Compound  Space group  Case  Functional  Remark  Result  expt.
GdZnPb  P63/mmc  -  GGA-PBE  -  formation enthalpy -0.35 eV/atom  -
Be$_{3}$Cd$_{2}$Zn$_{2}$Te$_{7}$  R3m, no. 160  -  MACE-MPA-0+D3(BJ) (machine-learned potential)  -  B$_{0}$ 54 GPa  -
W$_{3}$MoO$_{12}$  Pmm2, no. 25  biaxial ε$_{∥}$ = -0.75%, (100) plane  GGA-PBEsol  doubtful  electron effective mass m* 0.23 m₀  -
SiSn  P3m1  +2% biaxial strain in the (11-20) plane  GGA-PBEsol  -  ε$_{zz}$ (z normal to the (11-20) plane) -1.408 %  -
Ag$_{5}$AuSn$_{2}$  Pmm2, no. 25  -  PET-OMat-S (machine-learned potential)  -  minimum optical phonon frequency ω$_{min}$ at the Γ point (imaginary modes negative) 34.37 1/cm  -
PbMoCSn  P3m1  -  SCAN  -  DOS near E$_{F}$ (about ±0.2 eV) 0.605 states/eV per atom; Fermi-surface average of v$_{F}$ 4.903 10⁵ m/s  -
InGaP$_{2}$  P3m1, no. 156  uniaxially strained by +1.6% along [0001], zero transverse strain  PBE0@PBE  -  theoretical minimum direct energy gap 2.265 eV  unstrained Ga0.5In0.5P (alloy, F-43m): band gap 1.9 eV (298 K, direct, random alloy (disordered Ga/In))
HfGe2Si3N8  Pm  -  r2SCAN0  -  theoretical minimum direct energy gap 5.055 eV  -
InScN$_{2}$  P4/mmm, no. 123  keeping the YScN$_{2}$ lattice  RPBE  doubtful  DOS near E$_{F}$ (about ±0.2 eV) 0.012 states/eV per atom  -
rutile HfO2  P42/mnm  -  GGA-PBE  doubtful; without LO-TO splitting  top zone-centre optical mode 778 1/cm  HfO2 (P21/c): highest zone-centre phonon 773 cm⁻¹ (Raman scattering)
CsRbPdHgI$_{6}$  P4$_{2}$/mmc, no. 131  -  MACE-MPA-0 (machine-learned potential)  -  formation enthalpy -0.91 eV/atom  -
HfTi$_{3}$O$_{8}$  Cm, no. 8  biaxial ε$_{∥}$ = +1%, (100) plane  GGA-PBEsol  -  electron effective mass m* 0.66 m₀  -
CsKPdBr$_{4}$  Pmmm, no. 47  -  GGA-PBE  without LO-TO splitting  top zone-centre optical mode 237 1/cm  -
RbKAu$_{6}$S$_{4}$  Cm, no. 8  -2.25% strain applied along the [001] axis  GGA-PBE  -  unit cell dimension a 20.67 Å; b-axis lattice constant 4.453 Å; c lattice constant 8.319 Å; volumetric mass density 6.848 g/cc; avg. NN distance r$_{NN}$ 2.497 Å; minimum first-shell distance around K 3.277 Å  -
In2Ga2SeTe3  Pmm2  +4.5% shear strain between [001] and [100]  MACE-MPA-0 (machine-learned potential)  -  strain energy E$_{s}$ 4.781 meV/atom; tangential stress 1.036 GPa  -
Zn$_{6}$WO$_{8}$  Fm-3m, no. 225  -  PBE+U  doubtful  Hill-averaged shear modulus G$_{H}$ 42.15 GPa; E$_{Hill}$ 112.7 GPa; elastic constant C$_{11}$ 147.5 GPa; elastic constant C$_{12}$ 98.77 GPa; elastic constant C$_{44}$ 60.86 GPa; VRH Poisson's ratio 0.337  -
LuNbSe$_{6}$  Pm, no. 6  under an applied pressure of 4 GPa  PBE+D3(BJ)  -  volume per atom 20.5 Å^3/atom  -
CdMnTe$_{2}$  Cmmm, no. 65  -  PW91  -  max. atomic spin moment m$_{s}$ 4.287 μB  -
FeAs2  Pnnm  -  GGA-PBEsol  -  volume per atom 14.7 Å^3/atom  volume 15.23 Å³/atom (diffraction)
WMoSi$_{4}$  C2/m, no. 12  -  GGA-PBE  -  minimum first-shell distance around W 2.628 Å; longest center-to-vertex distance in the W coordination polyhedron 2.637 Å  -
Y3GeN3O2  Fmm2  +0.75% biaxial strain in the (001) plane  r²SCAN  -  theoretical minimum direct energy gap 2.930 eV  -
PtAu  Pm-3m  -  GGA-PBE  doubtful: it includes the strain energy of another functional's geometry  total-energy difference E − E_Pm 59.83 meV/atom  -
cubic SrHfO$_{3}$  -  -  DFT-LDA  -  electron effective mass m* 0.46 m₀  -
SnGeS$_{3}$Se  Ima2, no. 46  biaxial ε$_{∥}$ = +3%, (001) plane  PBE0  -  theoretical band gap 1.45 eV  -
GeSi$_{4}$C$_{5}$  P3m1, no. 156  keeping the SnSi$_{4}$C$_{5}$ lattice  GGA-PBE  -  directionally averaged hole effective mass (harmonic mean) 0.517 m₀  -
HfSSe  P3m1, no. 156  biaxial ε$_{∥}$ = +1%, (0001) plane  PBE+D3(BJ)  -  theoretical band gap 0.69 eV  -
Hf2Si4C5  R-3m  -  PET-OMat-S (machine-learned potential)  doubtful: it includes the strain energy of another functional's geometry  formation enthalpy -0.22 eV/atom  -
HfWO4  Pmn21  +1.2% biaxial strain in the (001) plane  WC  -  DOS near E$_{F}$ (about ±0.4 eV) 0.370 states/eV per atom; strain energy E$_{s}$ 2.559 meV/atom; average in-plane stress (σ$_{xx}$ + σ$_{yy}$)/2 (tensile > 0) 2.844 GPa  -
Mg$_{6}$S$_{5}$Se  P3m1, no. 156  biaxial ε$_{∥}$ = -2%, (10-10) plane  PBE0@PBE  -  theoretical minimum direct energy gap 4.467 eV  -
Y$_{3}$Ni$_{6}$Si$_{2}$  Im-3m, no. 229  +2.4% strain applied along the [111] axis  GGA-PBE  doubtful: the average over energy may be far from the value at the Fermi level itself, and can even change the other way  DOS near E$_{F}$ (about ±0.4 eV) 0.771 states/eV per atom  -
GaSbS3  C2/m  -  PBE+D3(BJ)  -  formation enthalpy -0.46 eV/atom  -
β-TaRu  -  -  GGA-PBE  -  unit cell dimension a 3.172 Å; volumetric mass density 14.68 g/cc; avg. NN distance r$_{NN}$ 2.747 Å  a = 3.187 Å (diffraction); TaRu (L1_0, P4/mmm): density 14.83 g/cm³